Simulation summary

SCAN predicts that monoclinic AlNbO4 (with the lattice vectors of GaNbO4) has a calculated band gap of 4.08 eV. HSEsol predicts that SnHfSi2O8 (Cmmm, orthorhombic) has a calculated band gap of 4.27 eV. GGA-PBEsol predicts that Ba3ZrTi2O9 (Pmm2, orthorhombic) (at a pressure of 6 GPa) has a calculated band gap of 2.21 eV. LAK predicts that δ′-Ti2N (at a pressure of 2.5 GPa) has a calculated band gap of 0.00 eV. GGA-PBE gives Zr2HfO6 (P-3m1, trigonal) (at a pressure of 2.5 GPa) a calculated band gap of 3.42 eV. Measurements on unstrained BaZr0.5Sn0.5O3 (alloy, Pm-3m) find a band gap of 4.2 eV (UV-vis diffuse reflectance at room temperature). LAK predicts that Ba2ZrSnO6 (P4/mmm) (+3.6% biaxial strain in the (110) plane) has a calculated band gap of 3.49 eV. In experiments on HfTiO4 (orthorhombic, Pbcn), the optical gap is 3.42 eV (film, annealed, indirect allowed transition, XPS Hf:Ti 0.38:0.62, optical absorption). B3LYP gives HfTiO4 (P-4m2, tetragonal) a calculated band gap of 4.06 eV. PBE0@PBE predicts that GeC3O8 (C2, monoclinic) has a calculated band gap of 7.15 eV. GGA-PBEsol predicts that Hf3ZrO8 (Amm2, orthorhombic) (-0.75% (010) biaxial strain) has a calculated band gap of 4.31 eV. HSE predicts that B2Al5As5Sb2 (R3m) has a calculated band gap of 1.34 eV. GGA-PBE predicts that a two-dimensional crystal of Ag3Ga3S2Se4 (with the lattice vectors of In3Ga3S2Se4) has a calculated band gap of 0.00 eV. In experiments on unstrained AuSn2 (Pbca), the band gap is 0 eV (a metal, no gap). PBEsol+SOC gives AuSn2 (Fm-3m) (on the lattice of IrSn2) a calculated band gap of 0.00 eV. In the lab, KAg2PS4 (I-42m) at ambient pressure shows a band gap of 2.92 eV (powder, optical absorption edge). HSE06@PBE predicts that KAg2PS4 (I-42m, tetragonal) (at a pressure of 2 GPa) has a calculated band gap of 2.27 eV. GGA-PBE gives K2SnI6 (P4/mnc, tetragonal) a calculated band gap of 0.66 eV. WC gives Hf2ZrTiO8 (Cm, monoclinic) (at a pressure of 8 GPa) a calculated band gap of 2.94 eV. r²SCAN gives a two-dimensional crystal of Hf2ZrS4Se2 a calculated band gap of 1.28 eV.